Simulation summary

With MS0, we obtain for trigonal TaCo₂As₂ (space group P3̄m1) a cell volume per atom of 14 Å^3/atom.
With GGA-PBEsol, we obtain for Hf3ZrC (space group Pm-3m) a cell volume per atom of 19 Å^3/atom.
With PET-MAD-S 1.6 (machine-learned potential), we obtain for cubic CaRhCu₄ (space group F4̄3m) a cell volume per atom of 14 Å^3/atom.
Calculations on MgTaSb (space group P4/nmm) with r²SCAN yield a cell volume per atom of 21 Å^3/atom.
Calculations on ZnHfN2 (space group R-3m) with SOGGA yield a cell volume per atom of 13 Å^3/atom.
With DFT-LDA, we obtain for trigonal InAl₃P₃Bi (space group P3m1) (pressurized to 4.5 GPa) a cell volume per atom of 22 Å^3/atom.
With r²SCAN+SOC, we obtain for Ag3AuSe2 (space group R32) (-2% uniaxial strain along [11-20]) a cell volume per atom of 22 Å^3/atom. Measurements on unstrained Ag3AuSe2 (I4132) find a volume of 20.52 Å³/atom (diffraction).
Calculations on tetragonal beryllium oxide (BeO) (space group I4/m) with MS-B86bl yield a cell volume per atom of 8 Å^3/atom. In experiments on BeO (P63mc), the volume is 6.90 Å³/atom (diffraction).